{"formula": "hexagonal LiZnSb", "sg": "P63mc", "xc": "r2SCAN with spin-orbit coupling", "band gap with spin-orbit coupling in r2SCAN [eV]": 0.62}
{"formula": "(001)-oriented Pt₄Si surface", "sg": "No. 129", "xc": "r²SCAN", "surface energy [J/m²]": 1.8}
{"formula": "löllingite (iron diarsenide)", "xc": "r²SCAN", "highest zone-centre line's slope with pressure [cm⁻¹ per GPa]": 3.85, "highest zone-centre line's Grüneisen parameter": 1.69, "highest Raman-active line's slope with pressure [cm⁻¹ per GPa]": 2.65, "least Grüneisen parameter of a zone-centre line above 50 cm⁻¹": 0.86, "bulk modulus under hydrostatic pressure [GPa]": 149, "highest vibration at Γ, without the longitudinal shift [cm⁻¹]": 338}
{"formula": "zinc selenide (ZnSe)", "expt.": "highest zone-centre phonon = 205 cm⁻¹ (zinc blende, powder, 300 K, Raman scattering)", "xc": "r2SCAN+rVV10", "remark": "without LO-TO splitting", "highest zone-center phonon frequency [cm⁻¹]": 209}
{"formula": "CoNi", "sg": "No. 166", "xc": "r²SCAN", "volume [Å³ per atom]": 11}
{"formula": "AgMg2InS4", "sg": "Cm", "xc": "HSE", "calculated least direct gap [eV]": 1.72}
{"formula": "MgAl₃", "sg": "No. 221", "xc": "PBEsol, Reuss's bound at 300 K", "Reuss bulk modulus at 300 K by PBEsol [GPa]": 63}
{"formula": "elpasolite Cs₂NaLuCl₆", "sg": "No. 225", "xc": "GGA-PBEsol", "net magnetic moment [μB per atom]": 0.0}